At the LDA level, the (10-11) surface of hcp Ru (space group P63/mmc) (4.1 Å film) (remark: doubtful: it includes the strain energy of another functional's geometry) shows a surface formation energy of 3.30 J/m2.
According to HSE06, the (100) surface of Pb5SSe4 (space group I4/m) (9.6 Å film) has an IP of 4.91 eV.
According to PBEsol, CoAu2Zn5 (space group I4/mmm) has a volume per atom of 13.9 Å3/atom.
At the HSE06 level, Al replacing Cu in Cu2HgSnS4 (space group I-42m) (1 out of 8) (remark: doubtful) shows a computed largest gap near EF of 0.495 eV. Measurements on undoped Cu2HgSnS4 (I-42m) find a band gap of 0.9 eV (powder, diffuse reflectance).
According to r2SCAN, Sn replacing Bi in Pt2BiTe3 (space group P-3m1) (1 out of 6) has a N(E) within ~0.4 eV of EF of 0.395 states/eV per atom.
According to SevenNet-l3i5 (machine-learned potential), Mo substituting for Ti (site 2 of 2) in Zr4Ti3N7 (space group P-1) (1 in 6) has an energy of substitution of 3.23 eV.
At the r2SCAN+rVV10 level, Ge2Bi3SbTe8 (space group Pm) shows an average electron effective mass of 0.12 m₀.
At the vdW-DF2 level, a slab cut parallel to the (11-20) plane of SrIrNiZn (with a thickness of about 8 Å) (remark: doubtful) shows a WF of 3.49 eV.
At the HSEsol level, a slab cut parallel to the (100) plane of VTaC2 (t ≈ 13 Å, outermost V atoms replaced with W) shows a computed band gap of 0.00 eV.
According to DD-RSH-CAM, Na5NpO6 (space group C2/m) has a computed largest gap near EF of 5.619 eV and a computed energy gap between occupied and unoccupied states of 5.619 eV.
According to HISS, Sn replacing Sb in Y8Sb3Te4S (space group R-3m) (1 out of 6) has a N(E) within ~0.4 eV of EF of 0.349 states/eV per atom.
According to HISS+SOC, Sc3Pd2Zn3 (space group P-62m) has a computed band gap of 0.00 eV.
According to SOGGA, the (100) surface plane of Na2CN2 (space group C2/m) (thickness t = 11.8 Å) (remark: doubtful: it includes the strain energy of another functional's geometry) has a surface formation energy of 0.60 J/m2.
According to r2SCAN, Rh substituting for Nb in LaNbO4 (space group I41/a) (1 in 8) has a computed largest gap near EF of 1.608 eV and a computed energy gap between occupied and unoccupied states of 1.325 eV. In the lab, undoped LaNbO4 (monoclinic fergusonite, C2/c) shows a band gap of 4.35 eV (powder, UV-vis diffuse reflectance).
At the HSE06 level, RuRh4Al5 (space group P4/mmm) shows a N(E) within ~0.4 eV of EF of 0.164 states/eV per atom.
According to r2SCAN+SOC, the (11-20) surface plane of TiTa2NbMo4 (space group R-3m) (thickness t = 4.5 Å) has a N(E) within ~0.2 eV of EF of 1.262 states/eV per atom.